Simulation summary

rhombohedral ordered Mg0.5Cd0.5Te [#160] by r2SCAN → mass per unit volume 4.720 g/cc, average distance from each atom to its closest neighbor 2.808 Å, unit cell dimension a 4.607 Å, cell parameter along the c axis 22.50 Å, average distance from the Mg site to its 4 nearest neighbors 2.800 Å
rhombohedral Sc2TlSe [#160] by r2SCAN → mass per unit volume 6.796 g/cc, average distance from each atom to its closest neighbor 2.776 Å, unit cell dimension a 3.679 Å, cell parameter along the c axis 23.34 Å, average distance from the Tl site to its 6 nearest neighbors 3.107 Å
Hf3Co2Li3 [P-62m] by r2SCAN → mass per unit volume 8.384 g/cc, average distance from each atom to its closest neighbor 2.584 Å, unit cell dimension a 7.041 Å, cell parameter along the c axis 3.110 Å, average distance from the Li site to its 12 nearest neighbors 2.949 Å
rhombohedral AlCuF6 [#148] by r2SCAN → mass per unit volume 4.015 g/cc, average distance from each atom to its closest neighbor 1.818 Å, unit cell dimension a 4.784 Å, cell parameter along the c axis 12.80 Å, average distance from the Cu site to its 6 nearest neighbors 1.890 Å
tetragonal Ca2FePbO6 [#87] by PBEsol (remark: not the ground state) → mass per unit volume 6.072 g/cc, average distance from each atom to its closest neighbor 2.007 Å, unit cell dimension a 5.455 Å, cell parameter along the c axis 8.072 Å, average distance from the Ca site to its 8 nearest neighbors 2.574 Å
cubic V4N [#221], (110) plane strained biaxially by +1% by r2SCAN → mass per unit volume 6.090 g/cc, average distance from each atom to its closest neighbor 2.097 Å, shortest V–X distance (X in the first shell) 1.940 Å, longest V–X distance (X = first-shell neighbor) 2.792 Å, lattice strain Δd/d_0 of the (110) planes -2.535 %
NbO2 [C2/m] by r2SCAN → mass per unit volume 5.108 g/cc, average distance from each atom to its closest neighbor 1.928 Å, unit cell dimension a 13.19 Å, b lattice parameter 3.869 Å, cell parameter along the c axis 6.840 Å, angle β between the conventional lattice vectors a and c 111.5 deg; vs expt.: NbO2 (tetragonal, I41/a): density = 5.9 g/cm³ (theoretical density)
monoclinic Cd3Y4Fe2 [#10] by r2SCAN → mass per unit volume 6.343 g/cc, average distance from each atom to its closest neighbor 2.774 Å, unit cell dimension a 7.456 Å, b lattice parameter 3.687 Å, cell parameter along the c axis 8.072 Å, angle β between the conventional lattice vectors a and c 108.3 deg
orthorhombic Ga4AlB3P8 [#25] by r2SCAN → mass per unit volume 3.612 g/cc, average distance from each atom to its closest neighbor 2.168 Å, unit cell dimension a 3.587 Å, b lattice parameter 7.209 Å, cell parameter along the c axis 10.42 Å, mean radius of the first coordination shell around the phosphorus site 2.212 Å
A15 tantalum by PBEsol → mass per unit volume 16.54 g/cc, average distance from each atom to its closest neighbor 2.707 Å, unit cell dimension a 5.258 Å, mean radius of the first coordination shell around the tantalum site 3.029 Å; vs expt.: a = 5.281 Å (A15 (beta-W type), 85 K, powder X-ray diffraction); Ta (Im-3m): density = 16.65 g/cm³ (initial density of shock-compression samples)
orthorhombic Ba3ScAlO6 [#65] by HSE06 → mass per unit volume 5.606 g/cc, average distance from each atom to its closest neighbor 2.133 Å, unit cell dimension a 5.649 Å, b lattice parameter 21.54 Å, cell parameter along the c axis 5.647 Å
tetragonal ZrAgZn6 [#123] by r2SCAN → mass per unit volume 7.877 g/cc, average distance from each atom to its closest neighbor 2.725 Å, unit cell dimension a 4.179 Å, cell parameter along the c axis 7.140 Å, average distance from the Zr site to its 12 nearest neighbors 2.849 Å